First-principles data

crystal; space group; system; functional; remark; result; observed
BaPb₃Al₂Ta₂O₁₂; I4mm, #107; -; r²SCAN+rVV10; -; mean atomic volume 12.3 Å^3/atom; -
Ga3Al3As2Sb4; Cm; -1.6% biaxial strain in the (100) plane; r2SCAN; -; "maximum distance from Sb to its first-shell neighbors 2.673 Å; ε⊥ (normal to the (100) plane) 0.949 %"; -
LaCoO2S; Pmm2; -; PBEsol; -; magnetic moment per atom 0.09 μB/atom; -
VN; P6₃/mmc, #194; biaxial ε∥ = -1%, (0001) plane; GFN1-xTB (tight binding); -; "energy relative to the unstrained structure -0.085 meV/atom; half-trace of the in-plane stress tensor (compression negative) -2.193 GPa"; -
PbSO₄; Pmn2₁, #31; -; AM05; -; electron effective mass 0.79 mₑ; -
ScPb₂TaO₆; Amm2, #38; -; PBE; doubtful; electron effective mass 0.35 mₑ; -
VNbCN; R3m, #160; in the unit cell of TaNbCN; PBEsol; -; "⟨dNN⟩ 2.157 Å; V-site bond length averaged over the 6 nearest neighbours 2.196 Å"; -
Na₂H₈AsPO₁₀; Pm, #6; -; r2SCAN; -; electron effective mass 0.64 mₑ; -
NaTl₃Li₄S₄; P4̄3m, #215; -; WC; doubtful: it includes the strain energy of another functional's geometry; heat of formation -0.67 eV/atom; -
Ni₃Cu₃Sn₂; R3̄m, #166; under an applied pressure of 8 GPa; MACE-MPA-0 (machine-learned potential); -; mean atomic volume 12.9 Å^3/atom; -
CaMgGe; F4̄3m, #216; -; GW (G0W0 from PBE); -; calculated minimum direct band gap 1.690 eV; -
Ag; Fm-3m; -; RPBE; -; "Poisson's ratio (Voigt–Reuss–Hill average) 0.354; isotropic aggregate VP 3.304 km s⁻¹; isotropic aggregate VS 1.569 km s⁻¹; Debye temperature from elastic constants 198.0 K"; Poisson's ratio = 0.37 (fcc), longitudinal speed of sound = 3704 m/s (293 K), transverse speed of sound = 1.656 km/s (298 K, quasi-isotropic), Debye temperature = 226 K (fcc, calorimetric, low-temperature limit)
YCd₄SbO₄; P4/mmm, #123; -; HSE06; -; calculated minimum direct band gap 0.558 eV; -
LaAl₂Ge₂; P3̄m1, #164; -; PBE; -; mean atomic volume 23.0 Å^3/atom; volume = 22.43 Å³/atom (diffraction)
IrPt; P4/mmm, #123; -; r2SCAN; -; mean atomic volume 14.7 Å^3/atom; -
HfGa₈; I4/mmm, #139; -; AM05; doubtful: it includes the strain energy of another functional's geometry; heat of formation -0.07 eV/atom; -
ZnIn2Se4; Ama2; -; PBE; doubtful: it includes the strain energy of another functional's geometry; heat of formation -0.58 eV/atom; -
HfZr2Al2N5; R-3m; on the lattice of HfZr2V2N5; vdW-DF-cx; -; near-Fermi-level density of states (DOS, window half-width ≈ 0.2 eV) 0.242 states/eV per atom; -
NaMnO2; P-1; -; PBEsol; doubtful; hole conductivity effective mass (directional harmonic mean) 2.416 mₑ; -
TiRu₂Ag; Fm3̄m, #225; -; SevenNet-l3i5 (machine-learned potential); -; heat of formation 0.06 eV/atom; -
ordered Ba₀.₅Sr₀.₅TiO₃; Amm2, #38; biaxial ε∥ = +3%, (001) plane; PBEsol; -; "energy relative to the unstrained structure 22.51 meV/atom; half-trace of the in-plane stress tensor (compression negative) 9.499 GPa"; -
GeSiO4; P21212; +2.4% biaxial strain in the (100) plane, other dimensions held; PBEsol+D3(BJ); -; calculated energy gap 2.50 eV; -
Heusler MnPd2Ge; Fm-3m; -; PW91; -; "near-Fermi-level density of states (DOS, window half-width ≈ 0.2 eV) 0.492 states/eV per atom; mean magnitude of the group velocity on the Fermi surface 5.672 10⁵ m/s; spin polarisation near the Fermi level -11.09 %; maximum local spin moment 3.707 μB"; -
Y₂Ni₂SiTe; R3m, #160; ε_biax = -3% in the (0001) plane, all other strains zero; PET-MAD-S 1.6 (machine-learned potential); -; "energy relative to the unstrained structure 24.91 meV/atom; half-trace of the in-plane stress tensor (compression negative) -7.191 GPa"; -